Calculated properties

wurtzite CdTe (P63mc) | DFT (PBEsol) | elastic constant C33: 71.52 GPa | elastic constant C44: 11.80 GPa | Hill-averaged Poisson ratio: 0.352 | isotropic aggregate VP: 3.219 km s⁻¹ | speed of sound (shear waves, polycrystal): 1.540 km s⁻¹ | θD from elastic constants: 158.8 K [measured: CdTe (F-43m): Poisson's ratio 0.4, Debye temperature 160.8 K (from elastic constants, limit T to 0 K); CdTe (zincblende, F-43m): longitudinal speed of sound 3.4 km/s (300 K), transverse speed of sound 1.7 km/s (300 K)]
SnGe4S2Se3 (R3m) | DFT (PBE) | elastic constant C33: 34.09 GPa | elastic constant C44: 25.50 GPa | Hill-averaged Poisson ratio: 0.241 | isotropic aggregate VP: 3.623 km s⁻¹ | speed of sound (shear waves, polycrystal): 2.116 km s⁻¹ | θD from elastic constants: 243.1 K
Cu2NiPbS4 (I-4) | DFT (PBEsol) | elastic constant C33: 83.48 GPa | elastic constant C44: 18.90 GPa | Hill-averaged Poisson ratio: 0.410 | isotropic aggregate VP: 4.188 km s⁻¹ | speed of sound (shear waves, polycrystal): 1.638 km s⁻¹ | θD from elastic constants: 205.8 K
Tl2Te5 (I4/m) | r2SCAN+rVV10 | elastic constant C33: 49.50 GPa | elastic constant C44: 11.42 GPa | Hill-averaged Poisson ratio: 0.217 | isotropic aggregate VP: 2.373 km s⁻¹ | speed of sound (shear waves, polycrystal): 1.426 km s⁻¹ | θD from elastic constants: 143.4 K
wurtzite indium(III) phosphide | DFT-LDA | elastic constant C33: 138.4 GPa | elastic constant C44: 27.61 GPa | Hill-averaged Poisson ratio: 0.296 | theoretical Vickers hardness (Hv, empirical model): 5.049 GPa | isotropic aggregate VP: 4.869 km s⁻¹ | speed of sound (shear waves, polycrystal): 2.622 km s⁻¹ [measured: InP (F-43m): microindentation hardness 540 kgf/mm², or 5.3 GPa, longitudinal speed of sound 5.13 km/s; InP (zincblende, F-43m): Poisson's ratio 0.37 (single crystal, 300 K, stress and strain within (111) plane, derived from measured elastic constants, ultrasound velocity), transverse speed of sound 3.1 km/s (300 K)]
SrGaGeH (P3m1) | DFT (PBE) | elastic constant C33: 60.55 GPa | elastic constant C44: 33.23 GPa | Hill-averaged Poisson ratio: 0.183 | isotropic aggregate VP: 4.400 km s⁻¹ | speed of sound (shear waves, polycrystal): 2.740 km s⁻¹ | θD from elastic constants: 330.9 K
PbSnTe2 (R-3m) | DFT-LDA | elastic constant C33: 73.39 GPa | elastic constant C44: 52.67 GPa
wurtzite magnesium sulphide | DFT (PBE) | elastic constant C33: 80.77 GPa | elastic constant C44: 18.79 GPa | Hill-averaged Poisson ratio: 0.343 | isotropic aggregate VP: 6.347 km s⁻¹ | speed of sound (shear waves, polycrystal): 3.103 km s⁻¹ | θD from elastic constants: 364.7 K
magnesia (P4_2/mnm) | DFT-LDA | elastic constant C33: 222.5 GPa | elastic constant C44: 46.24 GPa | Hill-averaged Poisson ratio: 0.364 [measured: MgO (phase not stated): Poisson's ratio 0.18 (zero pressure)]
GePb4 (R-3m) | DFT (PBEsol) | elastic constant C33: 50.24 GPa | elastic constant C44: 10.28 GPa
InAl2As2Bi (P3m1) | r2SCAN meta-GGA | elastic constant C33: 110.1 GPa | elastic constant C44: 21.86 GPa | Hill-averaged Poisson ratio: 0.300 | isotropic aggregate VP: 4.086 km s⁻¹ | speed of sound (shear waves, polycrystal): 2.186 km s⁻¹ | θD from elastic constants: 240.9 K
wurtzite cadmium(II) sulfide (P6_3mc) | AM05 | elastic constant C33: 93.98 GPa | elastic constant C44: 16.04 GPa | Hill-averaged Poisson ratio: 0.358 | isotropic aggregate VP: 4.174 km s⁻¹ | speed of sound (shear waves, polycrystal): 1.964 km s⁻¹ | θD from elastic constants: 224.9 K [measured: C33 95.2 GPa (greenockite, single crystal), C44 14.87 GPa (hexagonal, single crystal, 298 K), Poisson's ratio 0.38 (hexagonal, polycrystal, 293 K), longitudinal speed of sound 4.5 km/s (300 K), transverse speed of sound 1.79 km/s, Debye temperature 215 K (wurtzite, calorimetric, low-temperature limit)]
wurtzite cadmium(II) selenide | DFT (PBEsol) | elastic constant C33: 82.41 GPa | elastic constant C44: 12.68 GPa | Hill-averaged Poisson ratio: 0.370 | isotropic aggregate VP: 3.575 km s⁻¹ | speed of sound (shear waves, polycrystal): 1.622 km s⁻¹ | θD from elastic constants: 178.8 K [measured: C33 83.66 GPa (hexagonal, class 6mm), C44 13.4 GPa, Poisson's ratio 0.37, longitudinal speed of sound 3.86 km/s (300 K), transverse speed of sound 1.54 km/s (single crystal, 300 K, piezoelectrically active shear mode), Debye temperature 180 K]
A-type yttrium(III) oxide (P-3m1) | DFT (PBE) | elastic constant C33: 172.1 GPa | elastic constant C44: 77.14 GPa | Hill-averaged Poisson ratio: 0.362 | isotropic aggregate VP: 6.017 km s⁻¹ | speed of sound (shear waves, polycrystal): 2.799 km s⁻¹ | θD from elastic constants: 391.6 K [measured: Y2O3 (Ia-3): Poisson's ratio 0.29 (ceramic, Raytran yttria), longitudinal speed of sound 6.931 km/s (polycrystal, 99.7% dense, ultrasonic), transverse speed of sound 3.712 km/s (polycrystal, 99.7% dense, ultrasonic); Y2O3 (cubic, Ia-3): Debye temperature 465 K (single crystal)]
MgLa6Al (P4/mmm) | DFT (PBEsol) | elastic constant C33: 58.83 GPa | elastic constant C44: 25.23 GPa
ordered RuGe0.25Si0.75 (R3) | DFT (PBEsol) | elastic constant C33: 399.6 GPa | elastic constant C44: 96.10 GPa | Hill-averaged Poisson ratio: 0.296 | isotropic aggregate VP: 6.400 km s⁻¹ | speed of sound (shear waves, polycrystal): 3.447 km s⁻¹ | θD from elastic constants: 484.8 K
ThCu2Ge2 (P4/nmm) | DFT (PBEsol) | elastic constant C33: 165.4 GPa | elastic constant C44: 74.82 GPa | Hill-averaged Poisson ratio: 0.316 | isotropic aggregate VP: 4.533 km s⁻¹ | speed of sound (shear waves, polycrystal): 2.353 km s⁻¹ | θD from elastic constants: 304.1 K
ordered In0.25Ga0.75N (P-4m2) | DFT (PBEsol) | elastic constant C33: 244.8 GPa | elastic constant C44: 121.3 GPa | Hill-averaged Poisson ratio: 0.283 | theoretical Vickers hardness (Hv, empirical model): 13.22 GPa | isotropic aggregate VP: 6.715 km s⁻¹ | speed of sound (shear waves, polycrystal): 3.697 km s⁻¹
SrCaRu2O6 (P4/mmm) | DFT (PBEsol) | elastic constant C33: 312.4 GPa | elastic constant C44: 54.75 GPa | Hill-averaged Poisson ratio: 0.329 | isotropic aggregate VP: 6.867 km s⁻¹ | speed of sound (shear waves, polycrystal): 3.464 km s⁻¹ | θD from elastic constants: 508.5 K
ordered PbSe0.25Te0.75 (P4/mmm) | DFT (PBEsol) | elastic constant C33: 124.8 GPa | elastic constant C44: 14.94 GPa | Hill-averaged Poisson ratio: 0.254 | isotropic aggregate VP: 3.163 km s⁻¹ | speed of sound (shear waves, polycrystal): 1.817 km s⁻¹ | θD from elastic constants: 188.8 K
AlSc2N3 (P-3m1) | r2SCAN meta-GGA | elastic constant C33: 504.7 GPa | elastic constant C44: 149.5 GPa | Hill-averaged Poisson ratio: 0.217 | isotropic aggregate VP: 10.19 km s⁻¹ | speed of sound (shear waves, polycrystal): 6.127 km s⁻¹ | θD from elastic constants: 924.5 K
ordered Zr0.5Hf0.5O2 (P-4m2) | DFT (PBEsol) | elastic constant C33: 325.1 GPa | elastic constant C44: 29.45 GPa | Hill-averaged Poisson ratio: 0.333
boron nitride (P-6m2) | DFT-LDA | elastic constant C33: 30.07 GPa | elastic constant C44: 5.81 GPa
ZrMoS4 (P-6m2) | GFN1-xTB (tight binding) (remark: doubtful: it relaxed to a cell whose proportions differ from the given one's by over 8%) | elastic constant C33: 75.89 GPa | elastic constant C44: 7.26 GPa | Hill-averaged Poisson ratio: 0.331